DFT results

## potassium hexafluororuthenate(V) (KRuF6) (R-3, No. 148)
DFT-HSE06 results
net spin moment: 0.38 μB/atom

## Fe1 O4 Rb3 (I4/mmm, No. 139), lattice fixed to that of K3FeO4
DFT-PBEsol results
remark: doubtful: two programs disagree under PBEsol
net spin moment: 0.13 μB/atom

## F6 K1 Re1 (Fm-3m, No. 225), +1% [110] uniaxial strain
WC results
net spin moment: 0.25 μB/atom

## Al1 Co2 Mo1 (Fm-3m, No. 225), moments aligned in the same direction
DFT (LDA) results
net spin moment: 0.44 μB/atom

## Ca2 Cr1 O4 (I4/mmm, No. 139), under +4.5% shear between [110] and [001]
DFT (LDA) results
net spin moment: 0.26 μB/atom

## Co4 Mo3 Sn2 (P-3m1, No. 164)
AM05 results
net spin moment: 0.64 μB/atom

## Au1 F6 Ru1 (P-31c, No. 163)
DFT-r2SCAN results
net spin moment: 0.38 μB/atom

## Fe1 Ga1 Ir1 Pt1 (F-43m, No. 216)
TM results
net spin moment: 0.88 μB/atom

## Cu2 F4 Li1 (Fd-3m, No. 227)
DFT (LDA) results
net spin moment: 0.14 μB/atom

## Co1 Fe1 Ge1 Ti1 (F-43m, No. 216)
DFT-PBEsol results
net spin moment: 0.25 μB/atom

## Co1 Cu8 Fe1 (Cmmm, No. 65)
DFT-r2SCAN results
net spin moment: 0.47 μB/atom

## C4 Ti3 V3 (P3m1, No. 156)
optPBE-vdW results
net spin moment: 0.08 μB/atom

## Au1 Cs1 Te3 U1 (Cmcm, No. 63), (010) biaxial strain, ε = +2.4%
HSEsol results
net spin moment: 0.33 μB/atom

## MnCr3Ga4 (P4/mmm)
vdW-DF-cx+SOC results
net spin moment: 1.19 μB/atom

## Fe3Co4Ni3 (P3m1)
DFT-PBEsol results
remark: doubtful
net spin moment: 0.87 μB/atom

## Co4 Pt1 (I4/m, No. 87), 120° magnetic spiral
DFT (LDA) results
net spin moment: 0.00 μB/atom

## Bi1 Cl6 V1 (R-3, No. 148), +2% [0001] uniaxial strain
DFT-PBEsol results
net spin moment: 0.25 μB/atom

## Bi2 Mn1 O6 (P-31m, No. 162), lattice fixed to that of MgBi2O6
DFT-r2SCAN results
remark: doubtful: the cell's symmetry or starting geometry may have kept it from a lower structure
net spin moment: 0.33 μB/atom

## Bi2 Fe1 (I4/mcm, No. 140), ++−− spin pattern
DFT-PBEsol results
net spin moment: 0.00 μB/atom

## Co3 Fe1 Mn1 Ni3 (P4mm, No. 99)
SCAN results
net spin moment: 1.68 μB/atom

## Co1 Mo5 Ti2 (Pmmm, No. 47), uniaxially strained by +3% along [100], zero transverse strain
DFT-r2SCAN results
net spin moment: 0.15 μB/atom

## Ba3MnSb2O6 (P-3m1)
LDA+U results
net spin moment: 0.39 μB/atom

## Heusler NbCo2Al (Fm-3m), -1.5% uniaxial strain along [001], other dimensions held
LDA+SOC results
net spin moment: 0.41 μB/atom
measured: unstrained NbCo2Al (Fm-3m): saturation moment per atom 0.3375 μB

## Co1 Mn2 Pb1 (F-43m, No. 216)
SOGGA results
net spin moment: 1.77 μB/atom

## Fe6SiN2 (P-31m), at 15 GPa
DFT-r2SCAN results
net spin moment: 1.25 μB/atom

## Ni7Mg (Fm-3m)
DFT (LDA) results
net spin moment: 0.35 μB/atom

## Heusler FeCo2Ge (Fm-3m), +2% biaxial strain in the (001) plane, other dimensions held
DFT-r2SCAN results
net spin moment: 1.50 μB/atom
measured: unstrained FeCo2Ge (Fm-3m): saturation moment per atom 1.42 μB (polycrystal, saturation magnetisation at 5 K)

## Bi1 Cr1 S4, atomically thin sheet
DFT-r2SCAN results
net spin moment: 0.41 μB/atom

## Cs1 K2 Mn1 Se4 (I-42m, No. 121), moments aligned in the same direction
MS1 results
net spin moment: 0.25 μB/atom

## Ga1 Hf1 Ni1 Pd1 (F-43m, No. 216), lattice fixed to that of TiPdNiGa
DFT-HSE06 results
net spin moment: 0.00 μB/atom

## Mn6CN2 (P-31m)
SOGGA results
net spin moment: 1.18 μB/atom

## Ir1 Mn1 O4 (P2/m, No. 10), +2% (100) biaxial strain, out-of-plane dimension fixed
mBEEF results
remark: doubtful
net spin moment: 0.34 μB/atom